Computed values

| formula | space group | functional | result | expt. |
|---|---|---|---|---|
| 2H-tungsten disulfide | - | HSE06 with spin-orbit coupling | band gap with spin-orbit coupling in HSE06 1.51 eV; spin splitting at the valence edge in HSE06 0.000 meV; Rashba coefficient of the valence edge in HSE06 0.00 eV Å; spin splitting at the conduction edge in HSE06 0.000 meV; Rashba coefficient of the conduction edge in HSE06 0.00 eV Å; valley splitting of the valence edge in HSE06 0.000 meV | band gap 1.38 eV |
| SrNiIn4 | Cmcm, #63 | r2SCAN+rVV10 | width of the hyperbolic range of photon energy 0.00 eV; chroma C* 3; lightness L* 84; redness a* 1; yellowness b* 3; least plasma energy over polarisations 3.97 eV | - |
| Zr5Te4 | I4/m, #87 | r²SCAN | formation energy -1.0 eV/atom | - |
| Zr2SnC MAX phase | P63/mmc | r2SCAN+rVV10 | volume 18 Å³/atom | - |
| Zr5Ir3C | P63/mcm | a learned potential, Reuss's bound at 300 K, on a structure that the potential relaxed and DFT didn't | Reuss bulk modulus at 300 K by a learned potential 180 GPa | - |
| LaRhGeSi | Cmcm, #63 | r²SCAN | formation energy -1.0 eV/atom | - |
| MgPdGa | Pnma, #62 | PBEsol, at 300 K with vibrations | volume at 300 K with vibrations by PBEsol 16.55 Å³ per atom | - |
| padmaite (BiPdSe) | - | r²SCAN | share of sunlight that a flat surface absorbs 46 %; plasmonic quality −ε1/ε2 at 633 nm 0.00; reflectance at 633 nm 51 % | - |